{"compound": "MoS2 (molybdenum disulphide)", "system": "2D form", "method": "DFT-r2SCAN", "average two-dimensional elastic modulus E2D [N/m]": 131.7}
{"compound": "ScMn4Al8", "space_group": "I4/mmm, #139", "system": "+0.5% [100] uniaxial strain", "method": "DFT-r2SCAN", "computed bandgap [eV]": 0.0}
{"compound": "ordered Mg0.25Zn0.75O", "space_group": "P3m1, #156", "method": "MACE-MPA-0 (machine-learned potential)", "remark": "without LO-TO splitting", "maximum zone-center phonon frequency (no LO-TO splitting) [cm-1]": 544}
{"compound": "NaBiS2 (sodium bismuth sulfide)", "space_group": "R-3m, #166", "method": "DFT-PBE", "ΔEf [eV per atom]": -0.8}
{"compound": "Hg3Sb", "space_group": "Pmmm, #47", "system": "under an applied pressure of 8 GPa", "method": "DFT-PBEsol", "remark": "doubtful: the cells may differ in a second way, such as a distortion that only some of them made, so their differences needn't come from the stated change", "a-axis length [angstrom]": 3.162, "b-axis lattice constant [angstrom]": 5.249, "cell length c [angstrom]": 5.249, "mean distance to the closest neighbouring atom [angstrom]": 3.064, "d_min(Sb–first shell) [angstrom]": 3.064, "longest Sb bond length in the first coordination shell [angstrom]": 3.162}
{"compound": "Nb2AsP", "space_group": "Cm", "method": "PET-OMat-S (machine-learned potential)", "remark": "without LO-TO splitting", "maximum zone-center phonon frequency (no LO-TO splitting) [cm-1]": 388}
{"compound": "Ba2SrZr2SnO9", "space_group": "P3m1, #156", "system": "(0001) plane strained biaxially by -1%", "method": "DFT-PBE", "strain energy [meV per atom]": 2.872, "mean in-plane stress (negative in compression) [GPa]": -2.923}
{"compound": "ordered VS1.75Se0.25", "space_group": "R3m, #160", "method": "SevenNet-l3i5 (machine-learned potential)", "mean atomic volume [Å³ per atom]": 19}
{"compound": "Fe2Co3Pt7Ni2", "space_group": "P4mm, #99", "method": "DFT-PBEsol", "net magnetization [μB/atom]": 1.1}
{"compound": "Mg3PAs", "space_group": "Pmm2, #25", "system": "(010) plane strained biaxially by +3%", "method": "DFT-PBEsol", "remark": "doubtful", "static dielectric constant κ": 15}
{"compound": "ZrSi3O8", "space_group": "C2/m", "method": "rigid-ion Morse (force field)", "mean atomic volume [Å³ per atom]": 9}
{"compound": "Ta2O5", "space_group": "Pmmn", "system": "+1% biaxial strain in the (100) plane, other dimensions held", "method": "DFT-PBE", "directionally averaged hole effective mass (harmonic mean) [mₑ]": 2.234}
{"compound": "In3PAs2", "space_group": "I-4m2", "method": "GFN1-xTB (tight binding)", "remark": "without LO-TO splitting", "maximum zone-center phonon frequency (no LO-TO splitting) [cm-1]": 330}
{"compound": "MoN (molybdenum mononitride)", "space_group": "P63/mmc, #194", "system": "(0001) plane strained biaxially by -1.5%", "method": "PET-OMat-S (machine-learned potential)", "strain energy [meV per atom]": 9.847, "mean in-plane stress (negative in compression) [GPa]": -10.61}
{"compound": "SnVS2Se2", "system": "sheet", "method": "DFT-PBEsol", "mean distance to the closest neighbouring atom [angstrom]": 2.429, "separation of the outermost nuclei along the surface normal [angstrom]": 3.118, "a-axis length [angstrom]": 3.404, "b-axis lattice constant [angstrom]": 6.400, "V-site bond length averaged over the 6 nearest neighbours [angstrom]": 2.448}
{"compound": "FeSe", "space_group": "P63mc", "method": "DFT (LDA)", "mean atomic volume [Å³ per atom]": 15, "experiment": "FeSe (P4/nmm): volume 19.65 Å³/atom (293 K, diffraction)"}
{"compound": "Ba2OI2", "space_group": "Ibam", "method": "MACE-MPA-0 (machine-learned potential)", "G_VRH [GPa]": 10.24, "Young's modulus E in the Hill approximation [GPa]": 26.76, "Voigt-Reuss-Hill Poisson ratio ν_VRH": 0.307, "vL (polycrystal) [km s⁻¹]": 2.755, "vt (polycrystal) [km s⁻¹]": 1.453, "Debye temperature from elastic wave velocities [K]": 144.8}
{"compound": "SnBiSbS4", "system": "2D form", "method": "DFT-PBEsol", "mean distance to the closest neighbouring atom [angstrom]": 2.754, "separation of the outermost nuclei along the surface normal [angstrom]": 9.887, "a-axis length [angstrom]": 3.957, "S-site bond distance averaged over the first neighbor shell [angstrom]": 2.821}
{"compound": "WRe3B8", "space_group": "Imm2, #44", "system": "(001) plane strained biaxially by +1.2%", "method": "DFT-PBEsol", "mean atomic volume [Å³ per atom]": 9}
{"compound": "CdSb (cadmium antimonide)", "space_group": "P4/mmm, #123", "method": "DFT (LDA)", "computed bandgap [eV]": 0.0, "experiment": "CdSb (Pbca): band gap 0.46 eV (298 K)"}
{"compound": "Bi4AsO4I", "space_group": "C2/m, #12", "system": "-1.5% [001] uniaxial strain", "method": "DFT-PBEsol", "computed bandgap [eV]": 0.0}
{"compound": "ordered InP0.5As0.5", "space_group": "P3m1, #156", "system": "-1.5% [0001] uniaxial strain", "method": "GFN1-xTB (tight binding)", "remark": "without LO-TO splitting", "maximum zone-center phonon frequency (no LO-TO splitting) [cm-1]": 331}
{"compound": "ordered Ge0.375Si0.625", "space_group": "Pmm2, #25", "method": "DFT-PBEsol", "ΔEf [eV per atom]": 0.0}
{"compound": "Zn2NiO3", "space_group": "P-3m1, #164", "system": "(0001) plane strained biaxially by -1%", "method": "rigid-ion Morse (force field)", "mean atomic volume [Å³ per atom]": 9}